- CdBa2 in C2/m: DFT-PBEsol density of electronic states g(E) within roughly 0.4 eV on either side of the Fermi level 1.024 states/eV per atom, highest Γ-point phonon frequency of the simulation cell 87.60 1/cm
- MnN in I4/mmm: DFT (LDA) density of electronic states g(E) within roughly 0.4 eV on either side of the Fermi level 0.741 states/eV per atom, maximum spin magnetic moment on a single atom 2.568 μ_B [measured: MnN (theta-MnN, tetragonally distorted NaCl type, I4/mmm): ordered moment = 3.3 μB (for Mn, 300 K, neutron powder diffraction)]